Simulation summary

According to r2SCAN, TlBO3 (space group R-3c) has a hole effective mass in the heaviest direction of 2.36 m0, a separation ΔE between the top valence band and the next lower band at the hole band edge of 0.78 eV, a smallest vertical gap to the next band up among states near the conduction band edge of 3.28 eV and a minimum energy spacing between the highest and second-highest valence bands near the band edge of 0.46 eV. According to r2SCAN, from the Fermi surface, Pt3Te2 (space group R-3m, No. 166) has a ⟨ω_p⟩ of 5.65 eV. At the at 0 K, r2SCAN+rVV10 level, Rb2MgGeCl6 (space group Pmc2_1, No. 26) shows a largest linear electro-optic coefficient at constant strain of 23.69 pm/V, a clamped Pockels figure of merit n³r maximised over direction of 140.2 pm/V and a maximum clamped n³r/ε (ε along the applied field) of 12.87 pm/V. At the r2SCAN+rVV10 level, Bi2OTe2 (space group R-3m, No. 166) shows an E_form of -0.43 eV atom⁻¹. At the r2SCAN+rVV10 level, PbNi2I3Cl3 (space group P3, No. 143) shows a cell volume per atom of 29.5 Å^3/atom. At the PBE level, Ca3Cd2 (space group P4/mbm) shows an E_form of -0.29 eV atom⁻¹. According to r2SCAN, cuprostibite (Cu2Sb) has an electrical resistivity due to phonon scattering at 300 K along the least resistive direction of 8.81 micro-ohm cm, a ratio of the largest to the smallest principal resistivity of 1.27, a ρ_ph(77 K) from Ziman's formula with r2SCAN of 1.83 micro-ohm cm, a r2SCAN phonon-limited TCR at 300 K of 0.35 % per K, a Drude relaxation time at 300 K (r2SCAN) of 12.1 fs and a r2SCAN plasma frequency of 6.53 eV. According to r2SCAN, Y3Ru4Zn7 (space group Immm, No. 71) has an E_form of -0.26 eV atom⁻¹. According to r2SCAN, RuIr (space group R-3m) has a cell volume per atom of 13.8 Å^3/atom. According to r2SCAN, CaAc3P2Te2 (space group R-3m, No. 166) has a min ω_opt(Γ) of 50 cm-1 and a highest Γ-point phonon frequency without LO–TO splitting of 254 cm-1. At the r2SCAN+rVV10 level, Ba2Sr2SnTe5 (space group Imm2, No. 44) shows a D_calc of 5.14 g/cm³ and a cohesion energy of 4.11 eV atom⁻¹. At the r2SCAN+rVV10, averaged at 300 K level, K3AuSn4 (space group Pmmn, No. 59) shows an average hole effective mass of 0.48 m0. At the r2SCAN+rVV10, from the optical spectrum level, ordered PtGa1.5Al0.5 (space group Pn-3m, No. 224) shows an intraband plasma frequency of 8.03 eV. When TlBr (Pm-3m) is measured, the smallest direct gap is 3.05 eV (optical). At the HSE06 level, rock salt TlBr shows a computed minimum vertical gap between the valence and conduction bands of 2.71 eV. According to r2SCAN, TiCuSn (space group P6_3mc, No. 186) has a D_calc of 7.59 g/cm³, a ΔE vs. competing phases of 9 meV per atom, a cohesion energy of 4.18 eV atom⁻¹ and a density of states at the Fermi level of 0.45 per eV per atom. At the LDA level, Ba2Sc2Pb2O (space group I4/mmm, No. 139) shows a D_calc of 7.20 g/cm³ and a density of states at the Fermi level of 0.07 per eV per atom. At the r2SCAN, from the Fermi surface level, HfTaSe4 (space group P2/m) shows a ⟨ω_p⟩ of 3.51 eV. According to r2SCAN, CsCl-type LiPd (space group Pm-3m) has a D_calc of 7.20 g/cm³, a ΔE vs. competing phases of 19 meV per atom and a density of states at the Fermi level of 0.26 per eV per atom. According to HSE06, PdPtSBr2 (space group Cm, No. 8) has a computed electronic band gap of 1.74 eV. According to r2SCAN, CuBe2InTe4 (space group I-42m) has an E_form of -0.38 eV atom⁻¹. At the r2SCAN+rVV10 level, BeAs (space group F-43m, No. 216) shows a minimum plasma frequency over polarization directions of 7.29 eV, a flat-surface solar absorptance of 14 %, a −ε′/ε″ (633 nm) of 4.64, a R at 633 nm of 90 %, a visible light transmittance of a film 10 nm thick of 65 % and a polarization-dependent reflectance difference (633 nm) of 0 points. According to r2SCAN, CsF5 (space group I4/mmm, No. 139) has a D_calc of 3.66 g/cm³, a ΔE vs. competing phases of 15 meV per atom and a cohesion energy of 1.90 eV atom⁻¹. At the r2SCAN level, PbWO3(TeO3) (space group Cm) shows an E_form of -1.74 eV atom⁻¹. At the a calculation of effective masses (r2SCAN on HSE06's structure, without spin-orbit coupling) level, Ba2ScSbO6 (space group Fm-3m, No. 225) shows a hole effective mass in the lightest direction of 2.00 m0, a hole effective mass in the heaviest direction of 2.00 m0, a separation ΔE between the top valence band and the next lower band at the hole band edge of 0.00 eV, a smallest vertical gap to the next band up among states near the conduction band edge of 0.92 eV and a minimum energy spacing between the highest and second-highest valence bands near the band edge of 0.00 eV.